DFT results

Fe5Co2Pd (I-4m2), +1.5% biaxial strain in the (001) plane, other dimensions held; EAM (force field); strain energy: 6.474 meV atom⁻¹; ⟨σ∥⟩ (tension positive): 5.651 GPa
L12 TiPt3, -0.5% uniaxial strain along [001]; MEAM (force field); atomic volume: 15.3 Å3/atom; vs measured: unstrained TiPt3 (Pm-3m): volume = 14.80 Å³/atom (diffraction)
Tl3VO4 (Imm2); PBEsol; bulk modulus B: 26 GPa
Au3InSb2 (Cmcm), +2% uniaxial strain along [100]; r2SCAN; DOS near EF (about ±0.4 eV): 0.355 states/eV per atom; strain energy: 1.072 meV atom⁻¹; longitudinal stress in uniaxial tension (+) or compression (−): 0.809 GPa
Ir5Pd (P-3m1); PBEsol; DOS near EF (about ±0.2 eV): 1.013 states/eV per atom
Hf3NbCN2 (Imm2), +1% uniaxial strain along [001]; rSCAN; DOS near EF (about ±0.2 eV): 0.394 states/eV per atom
PbMg2Se2Te (P3m1); r²SCAN0; atomic volume: 24.8 Å3/atom
Mg2SnSe4 (Fd-3m), +1.6% biaxial strain in the (001) plane; HSE06; theoretical E_gap: 0.46 eV
Zr3Fe2Cu (P4/mmm); LDA; enthalpy of formation: -0.25 eV per atom
AuAgCl6 (P312), +0.75% biaxial strain in the (0001) plane; HSE06; atomic volume: 25.2 Å3/atom
Pd2PtCu5 (Cmmm), on the lattice of Pd2PtNi5; r2SCAN; average distance from each atom to its closest neighbor: 2.556 Å; average distance from the Cu site to its 12 nearest neighbors: 2.599 Å
AlIr2Cu21 (P2/m); PBEsol; atomic volume: 11.7 Å3/atom
Hf4TiVN4 (Cm); r2SCAN; lattice parameter a: 9.992 Å; unit-cell edge length b: 4.598 Å; c lattice constant: 6.116 Å; crystal density: 11.32 g/cm³; average distance from each atom to its closest neighbor: 2.092 Å; angle between the a and c axes of the conventional cell: 114.9 deg
Ti2Cu3 (I4/mmm), +1% biaxial strain in the (001) plane; PBEsol; total magnetic moment per atom: 0.12 μB/atom
MnFe6 (C2/m), +3% uniaxial strain along [010]; HSE06 (remark: not the ground state; doubtful: it relaxed to a cell whose proportions differ from the given one's by over 8%); total magnetic moment per atom: 3.19 μB/atom
FeRh3Al2 (P4/mmm); PBEsol; bulk modulus B: 216 GPa